cubic LiHfIr2H6 (#225) by r2SCAN -> E_f -0.25 eV/atom
RbAlAs2S5 (C2) by r2SCAN+rVV10 -> E_f -0.76 eV/atom
rhombohedral TlScSe2 (#166) by HSE06 -> calculated energy band gap 1.03 eV
cubic Ru2MnIn (#225) by r2SCAN -> magnetic moment per atom 0.00 μB per atom
orthorhombic Li4HgAs2 (#51) by r2SCAN -> cell volume per atom 17.4 Å^3/atom
tetragonal Cs7Co7O16 (#81) by r2SCAN+U -> D_calc 4.53 g/cm3, energy relative to competing phases 98 meV/atom
CsB2O3F (P3) by HSE06 -> E_f -2.60 eV/atom
G-La2Si2O7 (#14) by DD-r2SCANH with spin-orbit coupling -> calculated energy band gap 8.50 eV
cubic TaVTc2 (#225) by r2SCAN -> D_calc 11.98 g/cm3, energy relative to competing phases 49 meV/atom, cohesive energy of the solid 6.75 eV/atom, D(EF) 0.31 per eV per atom
orthorhombic BeB2 (#63) by PBE -> D_calc 2.21 g/cm3, cohesive energy of the solid 5.51 eV/atom, D(EF) 0.08 per eV per atom; vs lab value: BeB2 (hexagonal, P6/mmm): density = 2.42 g/cm³ (theoretical density)
orthorhombic Na3VO4 (#31) by r2SCAN -> cell volume per atom 14.6 Å^3/atom
B2 LuIr (#221) by r2SCAN -> D_calc 16.43 g/cm3, energy relative to competing phases -108 meV/atom, cohesive energy of the solid 6.74 eV/atom, D(EF) 0.31 per eV per atom
tetragonal ScTiAs (#139) by PBE -> D_calc 5.16 g/cm3, energy relative to competing phases -43 meV/atom, cohesive energy of the solid 5.12 eV/atom, D(EF) 1.02 per eV per atom
orthorhombic PbTiGeO5 (#39) by r2SCAN -> D_calc 5.32 g/cm3, energy relative to competing phases 106 meV/atom, cohesive energy of the solid 5.37 eV/atom
tetragonal Cs4Pb4Sn5 (#107) by r2SCAN with spin-orbit coupling -> r2SCAN Rashba coefficient αR at the CBM 0.35 eV Å, single-axis share of the spin texture at the conduction band minimum in r²SCAN 95 %, r²SCAN-calculated overall uniaxial share of spin polarisation at the conduction band edge 88 %, valley splitting at the valence band maximum (r2SCAN) 0.000 meV
Mo3B2Se9 (P-62m) by r2SCAN+D4 -> D_calc 5.71 g/cm3, energy relative to competing phases 45 meV/atom
cubic Zr4TiRu6As6 (#229) by PBE -> magnetic moment per atom 0.00 μB per atom
Lu3CoAl3Si2 (P-62m) by PBE -> D_calc 7.46 g/cm3, energy relative to competing phases -57 meV/atom, cohesive energy of the solid 4.81 eV/atom, D(EF) 0.29 per eV per atom
monoclinic NiVOF5 (#7) by r2SCAN+U+rVV10 -> D_calc 3.92 g/cm3, energy relative to competing phases 0 meV/atom
matlockite-type BaClF by PBE0 -> E_f -3.48 eV/atom
tetragonal BaCdBi2 (#139) by r2SCAN+rVV10 -> cell volume per atom 33.4 Å^3/atom
monoclinic La2ScGaO6 (#14) by r2SCANh -> magnetic moment per atom 0.00 μB per atom
monoclinic Nb(BF4)F4 (#13) by r2SCAN -> E_f -3.15 eV/atom
monoclinic NaMnSi2O6 (#15) by r2SCAN+rVV10 -> cell volume per atom 10.5 Å^3/atom; vs lab value: volume = 10.60 Å³/atom (diffraction)
Cs2ThF6 (Fm-3m) by HSE06 -> calculated minimum vertical gap between the valence and conduction bands 8.46 eV
tetragonal LaCo2Sb2 (#129) by PBE -> E_f -0.52 eV/atom
tetragonal Co2InTeSe2 (#119) by r2SCAN -> maximum magnetic moment on an individual atom 2.09 Bohr magnetons, magnetization 0.00 T, abs((N_↑ − N_↓)/(N_↑ + N_↓)) at EF 0.0 %, energy gain of the FM state over the most stable alternative spin configuration -48.9 meV per magnetic atom
monoclinic Fe(OH)2F (#9) by HSE06 -> calculated energy band gap 3.94 eV
tetragonal YZr3N4 (#123) by r2SCAN -> D_calc 6.89 g/cm3, cohesive energy of the solid 6.96 eV/atom, D(EF) 0.27 per eV per atom
FeCl3 (R-3) by PBE -> cell volume per atom 27.7 Å^3/atom; vs lab value: volume = 23.12 Å³/atom (diffraction)
InOsTcO6 (P-421m) by r2SCAN -> cell volume per atom 11.6 Å^3/atom
orthorhombic HfZr2Rh3Bi3 (#44) by HSE06 -> calculated minimum vertical gap between the valence and conduction bands 1.46 eV